DFT results

niobium carbide [P-6m2, #187], uniaxial strain ∥ [0001]: +0.8% | DFT-HSE06 | theoretical band gap: 0.00 eV; vs measured: unstrained NbC (Fm-3m): band gap = 0 eV (a metal, no gap)
Cd₅Zn₂S₆Se [R3m, #160], uniaxial strain ∥ [0001]: -3% | DFT-PBEsol | energy relative to the unstrained cell: 5.495 meV/atom | uniaxial stress, positive in tension: -2.300 GPa
VPd₃ [P6₃/mmc, #194], ε_biax = +0.75% in the (0001) plane | rVV10 | volume: 15.2 Å³ per atom; vs measured: unstrained VPd3 (I4/mmm): volume = 14.34 Å³/atom (diffraction)
Ag2Sc2Te3Se [Pc] | PET-OMAD-S (machine-learned potential) | formation energy: -0.67 eV per atom
CuO₂F [C222₁, #20], ε_biax = -1% in the (001) plane | r²SCAN+D3(BJ) | volume: 10.1 Å³ per atom
Mg2BiSbO6 [R-3] | DFT-HSE06 | density: 6.289 g/cm³ | mean distance to the nearest neighbour: 2.035 Å | lattice constant a: 5.506 Å | lattice constant c: 14.34 Å | mean distance from the Mg site to its 6 nearest neighbours: 2.156 Å
ZrSeTe [P2₁/m, #11], external pressure of 2 GPa | r²SCAN+D3(BJ) | longest distance from Te to its first shell of neighbours: 2.890 Å | change in volume: -6.395 %
Cr₃Re₄ [I4/mmm, #139], [100], [001] shear strain component = +0.75% | MGGAC | density of states within about 0.2 eV of the Fermi level: 0.910 states/eV per atom
Cu₂Ge₃Se₅ [R-3m, #166] | DFT-r2SCAN | density: 6.348 g/cm³ | mean distance to the nearest neighbour: 2.657 Å | lattice constant a: 3.802 Å | lattice constant c: 46.38 Å | mean distance from the Cu site to its 6 nearest neighbours: 2.616 Å
ordered CdHf₀.₅Ti₀.₅O₃ [R3, #146], uniaxial strain ∥ [0001]: -3% | N12 | energy relative to the unstrained cell: 5.666 meV/atom | uniaxial stress, positive in tension: -4.524 GPa
RbMoO₃Cl [P2₁/m, #11] | DFT-r2SCAN | formation energy: -1.96 eV per atom
ordered Zr₂Co₂Al₀.₅In₀.₅ [C2/m, #12] | MACE-MPA-0 (machine-learned potential) | lowest optical phonon at the zone centre (negative if imaginary): 71.51 cm⁻¹
Sn₈GaN₄ [I4/m, #87] | DFT-r2SCAN | density: 6.712 g/cm³ | mean distance to the nearest neighbour: 2.242 Å | lattice constant a: 12.51 Å | lattice constant c: 3.403 Å | mean distance from the Sn site to its 3 nearest neighbours: 2.538 Å
CrNi7 [Fm-3m] | RPA@PBEsol (remark: doubtful: it includes the strain energy of another functional's geometry) | formation energy: 0.06 eV per atom
Ti₃Mo₅ [Im-3m, #229] | TM | volume: 15.6 Å³ per atom
manganese hexafluorotitanate [Fm-3m, #225] | DFT-PBEsol | Poisson's ratio (Hill average): 0.336 | longitudinal speed of sound in a polycrystal: 6.488 km/s | transverse speed of sound in a polycrystal: 3.225 km/s | elastic Debye temperature: 432.9 K
ordered Sr₂Zn₀.₅Cd₀.₅Si₂OS₆ [P-4, #81] | DFT-HSE06 | elastic Debye temperature: 268.9 K
NaSrLaBr₆ [P3, #143] | optB88-vdW | theoretical smallest direct gap: 3.063 eV
SrPbH2O2ClBr [P3m1], +0.8% uniaxial strain along [11-20] | DFT (LDA) | hole mass (harmonic mean over directions): 1.820 m_e | energy relative to the unstrained cell: 0.159 meV/atom | uniaxial stress, positive in tension: 0.339 GPa
YBO2Se [Cmc21], +2.4% uniaxial strain along [010] | DFT-r2SCAN | theoretical smallest direct gap: 3.271 eV
ordered PtSSe₀.₅Te₀.₅ [P1, #1], Cm configuration, 54% heteroatomic pairs | DFT (LDA) (remark: doubtful: it includes the strain energy of another functional's geometry) | energy relative to the Cm order with 46% unlike pairs: -5.100 meV/atom
Pb₄Zr₃O₁₀ [I4/mmm, #139] | DFT-PBEsol | formation energy: -2.34 eV per atom
SrCoSb [P6₃/mmc, #194], keeping the SrPdSb lattice | rVV10 | magnetic moment: 0.46 μB per atom
Al₂HfVN₄ [R3m, #160] | SevenNet-l3i5 (machine-learned potential) | lowest optical phonon at the zone centre (negative if imaginary): 110.6 cm⁻¹